DFT results

compound, symmetry, theory, remark, result, measured
GeReF8, C2221, r2SCAN, -, largest atomic moment 1.30 μB; magnetisation 0.00 T; lead of parallel spins over the best other order -61 meV per magnetic atom, -
FeMnSiO4, "Imma, orthorhombic", r2SCAN+U, -, largest atomic moment 4.22 μB; magnetisation 0.00 T; lead of parallel spins over the best other order -23 meV per magnetic atom, -
Sr2MnI2F4, I4/mmm, r2SCAN+rVV10, -, largest atomic moment 4.11 μB; magnetisation 0.00 T; lead of parallel spins over the best other order -27 meV per magnetic atom, -
Al3RhGd2, "P6_3/mmc, hexagonal", PBE, -, largest atomic moment 7.09 μB; magnetisation 1.44 T; size of the spin polarisation at Fermi level 45 %; lead of parallel spins over the best other order 9 meV per magnetic atom, -
AlRuMn, "P3m1, trigonal", PBE, -, largest atomic moment 2.90 μB; magnetisation 0.05 T; size of the spin polarisation at Fermi level 43 %; lead of parallel spins over the best other order -136 meV per magnetic atom, -
Fe3F8, "C2/m, monoclinic", r2SCAN+U+rVV10, -, largest atomic moment 4.02 μB; magnetisation 0.50 T; lead of parallel spins over the best other order -35 meV per magnetic atom, -
GaCo3La2, "R-3m, rhombohedral", r2SCAN, -, largest atomic moment 1.74 μB; magnetisation 0.41 T; size of the spin polarisation at Fermi level 10 %; lead of parallel spins over the best other order 10 meV per magnetic atom, -
huntite-type CeSc3B4O12, -, PBE, -, largest atomic moment 0.95 μB; magnetisation 0.05 T; lead of parallel spins over the best other order 0.0 meV per magnetic atom, -
MnFr2F5, "Cmc2_1, orthorhombic", r2SCAN+U+rVV10, the magnetic order is undecided, largest atomic moment 3.27 μB; magnetisation 0.26 T; lead of parallel spins over the best other order 0.0 meV per magnetic atom, -
Ni2Co2GdB4, "P4_2mc, tetragonal", r2SCAN, -, largest atomic moment 7.01 μB; magnetisation 0.00 T; size of the spin polarisation at Fermi level 0.0 %; lead of parallel spins over the best other order -5 meV per magnetic atom, -
CoFe3Si4, "R3, rhombohedral", r2SCAN, -, largest atomic moment 1.14 μB; magnetisation 0.43 T; size of the spin polarisation at Fermi level 71 %, -
V2Mn2O7, "Fdd2, orthorhombic", r2SCAN, -, largest atomic moment 3.90 μB; magnetisation 0.00 T; lead of parallel spins over the best other order -9 meV per magnetic atom, "V2Mn2O7 (alpha, triclinic, P-1): ordered moment 5.19 μB (single crystal, for Mn, 4 K, single-crystal neutron diffraction refinement)"